orthorhombic dicesium chromate (Pnma, no. 62) by revPBE+D3 => volume 22.5 Å3/atom; vs measured: volume = 20.71 Å³/atom (diffraction)
rhombohedral RbSe<sub>2</sub>Tb (R-3m, no. 166) by DFT-PBE => a-axis length 4.259 Å, lattice parameter c 23.992 Å; vs measured: a = 4.22, c = 23.631 Å (153 K, X-ray diffraction)
dimorphite (tetraarsenic trisulfide) by optB86b-vdW => single-crystal elastic constant C33 15.6 GPa, single-crystal elastic constant C44 8.5 GPa, single-crystal elastic constant C66 7.5 GPa
cubic lanthanum hexaboride (Pm-3m, no. 221) by BLYP => a-axis length 4.187 Å; vs measured: a = 4.157 Å (296 K)
dioptase (CuSiO<sub>3</sub>·H<sub>2</sub>O) by DFT-PBE => volume 10.3 Å3/atom; vs measured: volume = 9.34 Å³/atom (diffraction)
NaI (Fm-3m) by LAK => theoretical direct band gap 4.54 eV; vs measured: band gap = 5.9 eV
orthorhombic calcium dihydride by DFT-PBE => volume 11.8 Å3/atom; vs measured: volume = 12.23 Å³/atom (293 K, diffraction)
tetragonal tungsten tetrachloride oxide (I4, no. 79) by DFT-PBEsol => volume 25.2 Å3/atom; vs measured: volume = 23.94 Å³/atom (diffraction)
Ni2TaAl (Fm-3m) by DFT-r2SCAN => a-axis length 5.931 Å; vs measured: a = 5.949 Å (Cu2MnAl type)
orthorhombic lead hafnium oxide (Pbam, no. 55) by PBE0 => high-frequency relative permittivity 5.14
perovskite potassium zinc trifluoride (Pm-3m, no. 221) by MS2 => theoretical direct band gap 5.99 eV
YbFe2O4 (R-3m) by DFT (LDA) => theoretical bandgap energy 0.00 eV; vs measured: YbFe2O4 (R-3m): optical gap = 0.1 eV (approximate, linear extrapolation of absorption coefficient, ~50 nm film on YSZ (111), optical absorption edge extrapolation)
ThMn12-type titanium dodecaberyllide by revPBE+D3 => a-axis length 7.088 Å, lattice parameter c 4.011 Å; vs measured: a = 7.35, c = 4.19 Å (powder diffraction)
CaAl4O7 (C2/c) by vdW-DF-cx => theoretical bandgap energy 4.17 eV
monoclinic hexaindium heptasulfide (P2<sub>1</sub>/m, no. 11) by optB86b-vdW => a-axis length 9.144 Å, unit-cell parameter b 3.907 Å, lattice parameter c 17.206 Å, beta 101.78 °; vs measured: a = 9.09, b = 3.887 Å (crystal structure determination, on the paper's own axes)
zircon-type LuVO4 (I41/amd) by vdW-DF3-opt2 (remark: without LO-TO splitting) => highest-frequency Γ mode without LO–TO splitting 900 cm⁻¹; vs measured: highest zone-centre phonon = 900 cm⁻¹ (single crystal, polarized micro-Raman spectroscopy)
rock-salt titanium(IV) carbide by PBE+D3 => a-axis length 4.291 Å; vs measured: a = 4.32 Å
rhombohedral chromium sesquioxide (R-3c, no. 167) by r2SCAN0 (remark: without LO-TO splitting) => highest-frequency Γ mode without LO–TO splitting 726 cm⁻¹
monoclinic Cu<sub>6</sub>Sn<sub>5</sub> by vdW-DF2 => bulk modulus B<sub>0</sub> 50 GPa; vs measured: bulk modulus = 84.4 GPa (ultrasonic pulse-echo)
danburite (B<sub>2</sub>CaO<sub>8</sub>Si<sub>2</sub>) by r2SCANh (remark: of the electrons alone, at long wavelengths) => index of refraction (n) 1.62, Δn 0.00483; vs measured: refractive index = 1.633 (danburite, at 589 nm), size of the birefringence = 0.006 (danburite, single crystal, at 589 nm, approximate, yellow natural gem)
trigonal caesium antimony iodide (P-3m1, no. 164), geometry from r2SCAN plus rVV10 nonlocal correlation by PBE0 => theoretical direct band gap 2.47 eV
γ(H)-Bi<sub>2</sub>MoO<sub>6</sub> by r2SCAN+D4 => ε<sub>s</sub> 28.9
GdAs (Fm-3m) by B3LYP => theoretical bandgap energy 0.20 eV
α-caesium lead chloride by DFT-PBEsol => volume 35.5 Å3/atom; vs measured: volume = 35.22 Å³/atom (diffraction)
KPb2Cl5 (P21/c) by HSE06, corrected for spin-orbit coupling (remark: it relaxed far from the starting structure) => theoretical bandgap energy 4.03 eV; vs measured: band gap = 4.79 eV (monoclinic)
B20 PtAl (P213) by DFT-PBEsol => ΔE<sub>f</sub> -1.05 eV per atom; vs measured: formation enthalpy = -1.036 eV/atom (quoted from the de Boer and Pretorius compilations)
ErPdBi (F-43m) by BLYP => bulk modulus B<sub>0</sub> 71 GPa
FeB-type manganese monoboride (Pnma, no. 62) by r2SCANh => ΔE<sub>f</sub> -0.24 eV per atom; vs measured: formation enthalpy = -75.31 kJ/mol (298 K)
argyrodite Ag<sub>8</sub>GeS<sub>6</sub> by r2SCAN+rVV10 => volume 19.6 Å3/atom; vs measured: volume = 19.99 Å³/atom (diffraction)
C15 HfZn<sub>2</sub> by BEEF-vdW => m<sub>spin</sub>(Hf) 0.42 μ_B
orthorhombic germanium(II) sulfide by AM05 => volume 20.0 Å3/atom; vs measured: volume = 20.48 Å³/atom (diffraction)
C14 Mn<sub>2</sub>Sc (P6<sub>3</sub>/mmc, no. 194) by revTPSS => ΔE<sub>f</sub> -0.12 eV per atom